Hf2ZrTiO8 [C2/m] (+1.5% biaxial strain in the (001) plane) was studied in evGW0@r2SCAN, where its theoretical minimum direct band gap equals 4.707 eV. LuFeGe2 [Cmcm] (-4.5% biaxial strain in the (001) plane, other dimensions held) was studied in MACE-MPA-0 (machine-learned potential), where its ΔE vs. the undeformed cell equals 36.22 meV/atom and its avg. in-plane stress (+ = tension) equals -8.992 GPa. Sn4O5 [C2/m, No. 12] was studied in WC, where its theoretical Eg equals 0.00 eV. UCo2Ni2Sn [Imm2, No. 44] (under biaxial strain of +3.6% in the (100) plane) was studied in PBEsol (remark: doubtful: the average over energy may be far from the value at the Fermi level itself, and can even change the other way), where its DOS within ~0.2 eV of EF equals 1.240 states/eV per atom. Within SCAN, MnP-type PdSi [Pnma, No. 62] (pressurized to 4.5 GPa) is found to have a DOS within ~0.2 eV of EF of 0.228 states/eV per atom. AgIn2AsSe2 [I-4m2, No. 119] was studied in HSE06, where its me* equals 0.06 m_e. Y2Ni3ZnGe4 [P-4m2, No. 115] (pressurized to 4 GPa) was studied in r2SCAN, where its mean atomic volume equals 15.7 Å3/atom. Lu9ZnGa2 [Cmmm, No. 65] was studied in WC (remark: doubtful: it includes the strain energy of another functional's geometry), where its heat of formation equals -0.24 eV/atom. Within PBEsol+SOC, MgCo2Pb [P4/mmm, No. 123] (using the MgCo2Sn cell parameters) is found to have a DOS within ~0.2 eV of EF of 0.554 states/eV per atom and a maximum spin magnetic moment on a single atom of 0.000 μ_B. C20H18N4 [P-1] was studied in GW (G0W0@r2SCAN), where its theoretical minimum direct band gap equals 3.774 eV. Tb2O2Se [I4/mmm, No. 139] was studied in PBEsol, where its net spin moment equals 2.40 μB/atom. Pd3Co4Ni [Pm, No. 6] was studied in MACE-MPA-0 (machine-learned potential), where its GH equals 75.99 GPa, its Hill-averaged Young's modulus equals 199.7 GPa, its polycrystalline Poisson's ratio ν (Hill average) equals 0.314, its longitudinal sound velocity vl (polycrystalline) equals 5.316 km/s, its transverse elastic wave velocity in the polycrystal equals 2.768 km/s and its Debye characteristic temperature from elastic data equals 393.8 K. PICl6 [P-421m, No. 113] (pressurized to 4 GPa) was studied in rev-vdW-DF2, where its median of the optical transition energies equals 6.473 eV. Within r2SCAN, Sn5STe4 [Imm2, No. 44] (under biaxial strain of -1.5% in the (100) plane) is found to have a first-shell Sn bond distance (max.) of 3.642 Å and an out-of-plane strain ε⊥ for the (100) orientation of 0.886 %. Zr3Ti3Sn2Ge [P-62m, No. 189] was studied in HISS+SOC, where its DOS within ~0.2 eV of EF equals 0.427 states/eV per atom. ZrMoNi2Ge4 [P4mm] was studied in PBEsol, where its mean atomic volume equals 14.8 Å3/atom. Ti2P2O9 [P21/c, No. 14] (uniaxial strain ε = +0.8% along [010]) was studied in AM05, where its theoretical minimum direct band gap equals 3.063 eV. Within PBEsol+DMFT, BaLuCuAlO5 [P4mm, No. 99] (using the BaLuCuFeO5 cell parameters) is found to have a highest long-lived on-site d-electron moment in the paramagnetic (PM) phase of 0.763 μ_B and a maximum instantaneous local moment of a d shell of 0.912 μ_B. Within HISS, ZrCoNi6 [P4/mmm] is found to have a DOS within ~0.2 eV of EF of 0.166 states/eV per atom, a spin polarisation in the vicinity of the Fermi level of -14.62 % and a maximum spin magnetic moment on a single atom of 2.479 μ_B. Within SevenNet-l3i5 (machine-learned potential), NiRu3Co2 [Amm2, No. 38] is found to have a heat of formation of 0.13 eV/atom. Ta2TiMo9 [Immm, No. 71] was studied in PBEsol (remark: without LO-TO splitting), where its top zone-centre optical mode equals 284 cm-1. Within r2SCAN, Sr3Au6Zn3AlGa2 [F222, No. 22] (under biaxial strain of -1.5% in the (010) plane) is found to have a first-shell Zn bond distance (max.) of 2.613 Å. Within WC, PdAu [R-3m, No. 166] (under biaxial strain of +3% in the (11-20) plane) is found to have a DOS within ~0.2 eV of EF of 0.716 states/eV per atom and an average Fermi velocity of 4.836 10⁵ m/s. Within r2SCAN, BaGe7P12 [R-3] (+2% biaxial strain in the (0001) plane, other dimensions held) is found to have a theoretical Eg of 1.20 eV. Experiment gives unstrained BaGe7P12 (R-3) a band gap of 1.6 eV (powder, diffuse reflectance).